DFT results

According to PBE0@PBE, Ge2 N4 Si1 in P21/m ((010)-plane biaxial strain: -1.6%) has a theoretical electronic band gap of 4.9 eV. According to PBE+D3(BJ), HfSn3S5Se3 in Pm has a theoretical electronic band gap of 0.0 eV. Experimentally, Al0.5In0.5N (alloy, wurtzite, P63mc) has an optical gap of 2.56 eV (film, sputtered on sapphire, degenerate n-type 10^20-10^21 cm-3, Burstein-Moss shifted). At the r2SCAN meta-GGA level, InAlN2 in Pna21 shows a theoretical electronic band gap of 2.1 eV. According to PBE0, Ca1 P2 Zn2 in P-3m1 ((10-10)-plane biaxial strain: -3%) has a theoretical electronic band gap of 1.8 eV. At the MS2 level, Ge6 Pb2 Si3 Sn1 in P31m shows a theoretical electronic band gap of 0.0 eV. Measurements on unstrained HfO2 (phase not stated) find a band gap of 5.55 eV. According to DFT (PBE), HfO2 in P42/nmc (+4.5% shear strain between [001] and [100]) has a theoretical electronic band gap of 4.8 eV. According to PBE0@PBE, ordered Ge1.5Si1.5N4 in P-6 ((0001)-plane biaxial strain: +1.2%) has a theoretical electronic band gap of 4.9 eV. According to DFT (PBEsol), TaNbCo4 in F-43m (spins ferromagnetic) has a theoretical electronic band gap of 0.0 eV. According to DFT (PBEsol), ordered Hf0.5Zr0.5O2 in C2/m ((010)-plane biaxial strain: -1%) has a theoretical electronic band gap of 3.3 eV. At the DFT (PBEsol) level, Re1 S2 Se2 Sn1 in P3m1 shows a theoretical electronic band gap of 0.0 eV. At the LAK level, Ca1 O6 Sn2 Sr1 in P4/mmm (lattice parameters set to CaSrTi2O6 values) shows a theoretical electronic band gap of 4.3 eV. According to rev-vdW-DF2, Mg1 S1 Se1 Sn1 in P-6m2 (at a pressure of 3 GPa) (remark: doubtful: the gap is so narrow that the bands may be crossed or inverted) has a theoretical electronic band gap of 0.1 eV. In experiments on V2O5 (Pmmn), the band gap is 2.24 eV (orthorhombic, semiconducting state, below transition temperature). According to HSE06 hybrid DFT, α-V2O5 in Pmmn has a theoretical electronic band gap of 3.2 eV. At the WC level, ordered Sn0.5Si0.5C in P63mc ((0001)-plane biaxial strain: -1.6%) shows a theoretical electronic band gap of 0.9 eV. According to DFT-LDA, Cu1 Ge1 S5 Sb2 in P3m1 ((0001)-plane biaxial strain: -0.5%) has a theoretical electronic band gap of 0.0 eV. At the GW (G0W0@PBE) level, ordered Si0.5Sn0.5 in P63mc shows a theoretical electronic band gap of 0.6 eV. According to PBE0@PBE, Al2 La1 Lu1 O6 in P-3m1 has a theoretical electronic band gap of 6.0 eV. At the TPSS level, C2 Ta1 Ti1 in P2/m (+1.5% strain along the [001] axis, no transverse cell relaxation) shows a theoretical electronic band gap of 0.0 eV. At the DFT-LDA level, Al2 Ba1 O6 Ti1 in P4/mmm (lattice parameters set to BaAl2ZrO6 values) shows a theoretical electronic band gap of 0.4 eV. According to PBE0@PBE, Al1 In1 S3 in R3c ((0001)-plane biaxial strain: +1%) has a theoretical electronic band gap of 3.2 eV. According to HSE06 hybrid DFT, Ge1 Mg1 O6 Si1 Zn1 in R3 ((0001) plane strained biaxially by +3%, remaining dimensions unchanged) has a theoretical electronic band gap of 4.6 eV. In experiments on Na2MgPb (P63/mmc), the band gap is 0 eV (metallic, no gap). According to WC, Na2MgPb in P63/mmc has a theoretical electronic band gap of 0.0 eV. According to HSE06 hybrid DFT, ordered Sn0.375Ge0.625 in Pm has a theoretical electronic band gap of 0.0 eV. At the DFT (PBE) level, Ir1 Na4 O6 Ru1 in C2 (uniaxial [100] strain of +0.5%) shows a theoretical electronic band gap of 0.3 eV. According to DFT (PBEsol), Cs2Cd2Cl3I3 in P-4m2 (on the lattice of Cs2Pb2Cl3I3) (remark: doubtful: the gap is so narrow that the bands may be crossed or inverted) has a theoretical electronic band gap of 0.1 eV. According to GW (G0W0@PBE), hexagonal barium hydride has a theoretical electronic band gap of 3.1 eV. According to r²SCAN0, Mg2ZrTiO6 in I4mm has a theoretical electronic band gap of 5.4 eV. Measurements on ZnS (F-43m) find a band gap of 3.66 eV (zincblende, 300 K, direct). At the DFT (PBEsol) level, zinc-blende ZnS in F-43m shows a theoretical electronic band gap of 2.1 eV. At the HSE06@PBE level, brucite (MgH2O2) (shear strain of +2.25% between the [0001] and [1-100] directions) shows a theoretical electronic band gap of 6.3 eV. Experimentally, Sr2MgMoO6 (I4/m) has a band gap of 2.7 eV (powder, diffuse reflectance). At the HSEsol level, cubic strontium magnesium molybdate shows a theoretical electronic band gap of 3.3 eV. At the DFT-LDA level, LiLaRu2O6 in P4/mmm shows a theoretical electronic band gap of 0.0 eV. At the revTPSS level, Hf2GeSn in P3m1 (on the lattice of Pb2GeSn) shows a theoretical electronic band gap of 0.0 eV.